First-principles data

- B31 NiSi: AM05 near-Fermi-level density of states (DOS, window half-width ≈ 0.4 eV) 0.288 states/eV per atom
- SmCuSn (P63mc, hexagonal): DFT (PBEsol) magnetic moment per atom 1.83 μB per atom
- B3 MgTe: HSE06@PBE calculated min. direct gap 3.088 eV [experiment: band gap = 3.67 eV (2 K)]
- OsRuAl4 (C2/m), +3.6% shear strain between [010] and [100]: DFT (PBEsol) strain energy 10.05 meV atom⁻¹, shear stress component 6.496 GPa
- VTeSe, isolated sheet, on the lattice of NbTeSe: DFT (PBE) magnetic moment per atom 0.33 μB per atom
- VZn2Al (P4/mmm, tetragonal): DFT (PBE) near-Fermi-level density of states (DOS, window half-width ≈ 0.2 eV) 0.349 states/eV per atom, mean Fermi velocity ⟨v_F⟩ 4.305 10⁵ m/s
- Sn (Pm-3m): MS2 near-Fermi-level density of states (DOS, window half-width ≈ 0.4 eV) 0.556 states/eV per atom
- Fe2OS (P-6m2, hexagonal), at 10 GPa: AM05 atomic volume 9.6 Å³/atom
- Ba3ZrHf2O9 (P4/mmm, tetragonal): DFT (PBE) atomic volume 14.9 Å³/atom
- w-InN: GFN1-xTB (tight binding) G_Hill 28.58 GPa, Hill Young's modulus E_H 76.27 GPa, second-order elastic constant C11 118.8 GPa, second-order elastic constant C12 56.95 GPa, second-order elastic constant C13 52.33 GPa, second-order elastic constant C33 131.0 GPa [experiment: C12 = 104 GPa (wurtzite, 300 K); InN (P63mc): C11 = 225 GPa (film, grazing-incidence inelastic x-ray scattering), C13 = 108 GPa (film, grazing-incidence inelastic x-ray scattering), C33 = 265 GPa (film, grazing-incidence inelastic x-ray scattering)]
- AgAl5Se8 (F-43m): PET-MAD-S 1.6 (machine-learned potential) formation energy -0.88 eV per atom
- InVO3 (Pnma, orthorhombic), on the lattice of InCrO3: DFT (PBEsol) near-Fermi-level density of states (DOS, window half-width ≈ 0.4 eV) 0.486 states/eV per atom, DOS spin polarization near E_F 93.62 %, largest local magnetic moment (spin contribution) 1.414 Bohr magnetons